Computed values

CoAu2In2 (P3m1) by DFT (PBEsol) => cell length a 4.416 Å, unit cell dimension c 5.502 Å, ρ 12.20 g/cm³, average nearest-neighbor distance 2.676 Å
triclinic C4H6Cl10Ge4 (P-1), +0.5% strain applied along the [010] axis by HSE06+D3 => cell length a 6.378 Å, lattice constant b 8.598 Å, unit cell dimension c 9.341 Å, ρ 2.339 g/cm³, average nearest-neighbor distance 1.669 Å, shortest C–X distance (X in the first shell) 1.093 Å
tetragonal Mo3Co4Ni5 (P4/mmm), -1.5% strain applied along the [110] axis by DFT (r2SCAN) => cell length a 3.535 Å, unit cell dimension c 10.96 Å, ρ 9.908 g/cm³, average nearest-neighbor distance 2.477 Å, shortest Ni–X distance (X in the first shell) 2.477 Å, maximum distance from Ni to its first-shell neighbors 2.597 Å
monoclinic K3AsP2 (C2/c), +1.6% strain applied along the [100] axis by DFT (PBEsol) => cell length a 9.799 Å, lattice constant b 9.774 Å, unit cell dimension c 8.657 Å, ρ 2.187 g/cm³, average nearest-neighbor distance 2.727 Å, shortest K–X distance (X in the first shell) 3.211 Å
triclinic CH6N3O4Re (P-1), P = 4 GPa by r²SCAN+D3(BJ) => cell length a 4.571 Å, lattice constant b 7.368 Å, unit cell dimension c 8.254 Å, ρ 3.949 g/cm³, average nearest-neighbor distance 1.273 Å, shortest O–X distance (X in the first shell) 1.734 Å [experimental value: CH6N3O4Re (P-1): a = 4.966, b = 7.719, c = 8.442 Å (single crystal, 100 K, single-crystal diffraction, on the paper's own axes)]
Hf2Pt3Cu3 (Pmmm), at 6 GPa by DFT (r2SCAN) => cell length a 3.928 Å, lattice constant b 3.970 Å, unit cell dimension c 7.589 Å, ρ 15.89 g/cm³, average nearest-neighbor distance 2.724 Å, shortest Pt–X distance (X in the first shell) 2.724 Å
rhombohedral SbInF6 (R-3), -0.75% (0001) biaxial strain by DFT (r2SCAN) => cell length a 5.350 Å, unit cell dimension c 15.32 Å, ρ 4.600 g/cm³, average nearest-neighbor distance 2.103 Å, shortest F–X distance (X in the first shell) 2.090 Å, maximum distance from F to its first-shell neighbors 2.190 Å
hexagonal Ca2AgAuAs2 (P-6m2) by DFT (r2SCAN) => cell length a 4.432 Å, unit cell dimension c 7.905 Å, ρ 6.604 g/cm³, average nearest-neighbor distance 2.783 Å